When Cs2GeClBr5 (I4mm) is calculated with SCAN (remark: doubtful: it includes the strain energy of another functional's geometry), the heat of formation is -1.45 eV/atom.
When AlCu3Ag4 (I4/mmm, No. 139) is calculated with GGA-PBEsol, the DOS near EF (about ±0.2 eV) is 0.296 states/eV per atom, the G_VRH is 37.24 GPa, the E_VRH is 102.1 GPa, the single-crystal elastic constant C11 is 159.6 GPa, the single-crystal elastic constant C12 is 118.0 GPa and the single-crystal elastic constant C13 is 123.0 GPa.
When CrPdSe4 (P2/m, No. 10) is calculated with r²SCAN, the total magnetic moment per atom is 0.44 μB per atom.
We ran r²SCAN on ordered GaSb0.5As0.5 (P-6m2, No. 187) and found that its heat of formation is 0.03 eV/atom.
When C6H18AlCl3N2 (Pnma, No. 62) (under uniaxial strain of +2% in the [100] direction, other dimensions fixed) is calculated with optB88-vdW, the calculated smallest valence-to-conduction band gap at the same k-point is 6.378 eV.
We ran HSE06+D3 on C18H4F4N4Se4 (P-1, No. 2) and found that its calculated band gap is 2.14 eV.
When CaAl2Te4 (I422) is calculated with MS-B86bl, the calculated smallest valence-to-conduction band gap at the same k-point is 1.831 eV.
When C2Cl2FNS (P212121, No. 19) is calculated with r2SCAN+D3(BJ), the V/N is 19.7 Å³ per atom. In the lab, it shows a volume of 20.56 Å³/atom (193 K, diffraction).
When WRb2ClI2Br3 (Fmm2, No. 42) (+0.5% [100] uniaxial strain) is calculated with HSE06 (remark: doubtful), the calculated band gap is 0.27 eV.
When Zn2CdSTe2 (C222, No. 21) ((001) biaxial strain, ε = +1%) is calculated with HSE12, the calculated band gap is 0.94 eV.
When PbCaTe2 (P4/mmm, No. 123) is calculated with GGA-PBEsol, the G_VRH is 24.20 GPa, the E_VRH is 61.17 GPa, the single-crystal elastic constant C11 is 75.77 GPa, the single-crystal elastic constant C12 is 43.24 GPa and the single-crystal elastic constant C13 is 10.06 GPa.
We ran MACE-MPA-0 (machine-learned potential) on In2Au3Pd2Ni2 (P-1, No. 2) (P-1 chemical order, 57% hetero-pairs) and found that its V/N is 16.3 Å³ per atom.
When Cu3AlPt2TaTi (Pmm2, No. 25) ((001) biaxial strain, ε = -3%) is calculated with HSE06, the DOS near EF (about ±0.2 eV) is 0.398 states/eV per atom.
We ran SevenNet-l3i5 (machine-learned potential) on IrSi (iridium monosilicide) (Pm-3m, No. 221) and found that its V/N is 13.6 Å³ per atom. As measured, IrSi (Pnma) has a volume of 13.99 Å³/atom (diffraction).
When NiRhVNb5 (Pmm2, No. 25) is calculated with GGA-PBEsol, the heat of formation is -0.16 eV/atom.
When Ni3Co3Fe (P63/m, No. 176) ((0001) biaxial strain, ε = -1.2%) is calculated with r²SCAN, the DOS near EF (about ±0.4 eV) is 0.651 states/eV per atom, the spin polarization near EF is -58.17 %, the largest local spin magnetic moment μ_spin is 2.969 μ_B, the total energy per atom referenced to zero strain is 4.749 meV per atom and the average of the two in-plane principal stresses (tension taken as positive) is -6.112 GPa.
We ran GGA-PBEsol on TaZrPb2O6 (Fm-3m, No. 225) (remark: without LO-TO splitting) and found that its highest Γ-point phonon frequency is 809 1/cm.
We ran HSEsol on Ni2PtRu3 (Pmma, No. 51) and found that its calculated band gap is 0.00 eV.
When SnSi5C6 (R3) (-2% uniaxial strain along [0001]) is calculated with r2SCAN+rVV10, the hole effective mass (harmonic mean over directions) is 0.753 m0.
We ran r²SCAN on InBi (indium bismuthide) (P4/mmm, No. 123) (under an applied pressure of 1 GPa) and found that its DOS near EF (about ±0.2 eV) is 0.547 states/eV per atom.
We ran HSE06+D3 on C6H3I3 (P212121) (at 1.5 GPa) (remark: without LO-TO splitting) and found that its highest Γ-point phonon frequency is 3217 1/cm.
When Ag6AuCuSc4 (I4mm, No. 107) is calculated with r²SCAN, the lattice parameter along the a axis is 4.960 Å, the c-axis lattice parameter is 17.65 Å, the mass per unit volume is 8.317 g/cm3 and the average nearest-neighbor distance is 2.851 Å.
We ran r²SCAN on Au5Fe2Si (Pbam, No. 55) (remark: not the ground state) and found that its total magnetic moment per atom is 0.81 μB per atom.
We ran rVV10 on C6H8N2 (P21/c, No. 14) (under an applied pressure of 4.5 GPa) and found that its lowest Γ-point phonon frequency excluding acoustic modes (imaginary reported as negative) is 95.79 1/cm.
When Cd3PbS4 (Pm, No. 6) ((001) plane strained biaxially by +2.25%, remaining dimensions unchanged) is calculated with TM (remark: doubtful: it relaxed to a cell whose proportions differ from the given one's by over 8%), the hole effective mass (harmonic mean over directions) is 0.923 m0, the total energy per atom referenced to zero strain is 8.043 meV per atom and the average of the two in-plane principal stresses (tension taken as positive) is 2.360 GPa.
We ran GGA-PBEsol on ZnSiN2 (zinc silicon nitride) (R3m, No. 160) (constrained to the ZnGeN2 lattice) (remark: without LO-TO splitting) and found that its highest Γ-point phonon frequency is 926 1/cm.
When InCuI4 (C2/m, No. 12) is calculated with HSE06, the calculated band gap is 0.62 eV.
When HfTaZr2Ge2 (P4mm) is calculated with HSE06, the DOS near EF (about ±0.2 eV) is 0.589 states/eV per atom, the G_VRH is 50.62 GPa, the E_VRH is 135.6 GPa, the single-crystal elastic constant C11 is 177.4 GPa, the single-crystal elastic constant C12 is 127.5 GPa and the single-crystal elastic constant C13 is 89.75 GPa.
We ran r²SCAN on Ni2S3 (nickel(III) sulfide) (R-3, No. 148) (remark: doubtful) and found that its c-axis lattice parameter is 15.60 Å.
We ran r²SCAN on MoSr2CdO5 (Immm, No. 71) and found that its mass per unit volume is 5.338 g/cm3, its average nearest-neighbor distance is 2.191 Å, its lattice parameter along the a axis is 3.997 Å, its cell length b is 6.738 Å, its c-axis lattice parameter is 10.71 Å and its mean Mo-site bond distance (CN = 6) is 1.935 Å.
When SnPd4Ag (F-43m, No. 216) is calculated with r²SCAN, the incompressibility is 134 GPa.
When Zr4N3 (Cmmm) (+1.2% biaxial strain in the (001) plane) is calculated with PET-OMAD-S (machine-learned potential), the V/N is 13.7 Å³ per atom.